Calculated properties

CaHgSn (P6_3/mmc, #194) was studied in r2SCAN (remark: doubtful: it relaxed to a cell whose proportions differ from the given one's by over 8%), where its volume equals 27.5 Å3/atom.
ordered Sn0.5Ge0.5S0.5Se1.5 (P2_1/m, #11) was studied in r²SCAN+D3(BJ), where its volume equals 23.9 Å3/atom.
SrMg2Ti2O7 (P1, #1) (Cm order with 67% unlike pairs) was studied in SevenNet-0 (machine-learned potential), where its volume equals 11.7 Å3/atom.
Co2Ni3Al3 (Amm2, #38) was studied in BEEF-vdW, where its volume equals 11.7 Å3/atom.
In the lab, ScN (Fm-3m) shows a volume of 10.94 Å³/atom (diffraction). Within PBEsol, B1 ScN is found to have a volume of 11.2 Å3/atom.
As measured, unstrained Ag (Fm-3m) has a volume of 17.05 Å³/atom (293 K, diffraction). Within EAM (force field), face-centered cubic Ag (-1.5% biaxial strain in the (110) plane) is found to have a volume of 16.8 Å3/atom.
Ti2SnN (P63/mmc) (+2% biaxial strain in the (0001) plane) was studied in N12, where its volume equals 14.5 Å3/atom.
RuOCl2 (Immm, #71) (at 6 GPa) was studied in rVV10, where its volume equals 16.6 Å3/atom.
Within PBEsol0, MgY2Se4 (I-4) is found to have a volume of 32.2 Å3/atom.
MnFe3 (Pmma, #51) (+1.5% uniaxial strain along [100]) was studied in r2SCAN, where its volume equals 12.5 Å3/atom.
Within MACE-MPA-0 (machine-learned potential), BaBi2Se6 (P-31m, #162) is found to have a volume of 34.2 Å3/atom.
Within PBEsol, WMo2 (P-1, #2) (at 10 GPa) is found to have a volume of 15.0 Å3/atom.
Mn5CoPd3Pt (P4mm) was studied in r2SCAN, where its volume equals 14.4 Å3/atom.
Within r2SCAN, In5BP6 (C2/m) is found to have a volume of 20.1 Å3/atom.
TaW3Se8 (P-6m2, #187) (+2% uniaxial strain along [11-20]) was studied in r²SCAN+D3(BJ), where its volume equals 21.2 Å3/atom.
La2YBiSb (Pmc2_1, #26) was studied in PBEsol, where its volume equals 31.1 Å3/atom.
Within r²SCAN+rVV10, TaVSSe3 (P3m1) is found to have a volume of 20.8 Å3/atom.
InGa5Al2As8 (C2) (at 3 GPa) was studied in r2SCAN, where its volume equals 22.6 Å3/atom.
Fe5Al2C3 (R-3m, #166) was studied in SevenNet-l3i5 (machine-learned potential), where its volume equals 10.1 Å3/atom.
ZrHfCu (P4/nmm) was studied in r2SCAN, where its volume equals 18.9 Å3/atom.
In experiments on CaAs (P-62m), the volume is 26.39 Å³/atom (diffraction). Within r2SCAN, CaAs (P63/mmc) (started as NiAs type) is found to have a volume of 26.5 Å3/atom.
Zr4B2SbS (P-6m2) was studied in TM, where its volume equals 17.4 Å3/atom.
Ir8Ag (I4/mmm, #139) was studied in PBEsol, where its volume equals 14.7 Å3/atom.
Within r²SCAN+D3(BJ), C14H12Ag2F6N4S4 (P-1, #2) is found to have a volume of 12.6 Å3/atom.
Within PET-OMAD-S (machine-learned potential), ordered InP0.875Sb0.125 (P-4m2, #115) is found to have a volume of 26.4 Å3/atom.
Within PBEsol, AuCuAgSn (Ama2, #40) is found to have a volume of 17.0 Å3/atom.
C3H3IN2O3 (P2_1/m, #11) was studied in SCAN+rVV10, where its volume equals 12.3 Å3/atom.
Within PET-OMat-S (machine-learned potential), MoCr2C (Cmcm, #63) (-1.5% uniaxial strain along [100]) is found to have a volume of 10.6 Å3/atom.
As measured, PdSi (Pnma) at ambient pressure has a volume of 14.51 Å³/atom (diffraction). orthorhombic PdSi (at 3 GPa) was studied in PET-OMat-S (machine-learned potential), where its volume equals 14.8 Å3/atom.
Within HSE06, Cd2HgZnS4 (R3m) is found to have a volume of 24.2 Å3/atom.
In the lab, UPd2Si2 (I4/mmm) shows a volume of 17.67 Å³/atom (diffraction). Within MACE-MPA-0 (machine-learned potential), UPd2Si2 (I4/mmm, #139) is found to have a volume of 17.1 Å3/atom.
Within SevenNet-0 (machine-learned potential), CuHgF5 (C2/m) is found to have a volume of 14.5 Å3/atom.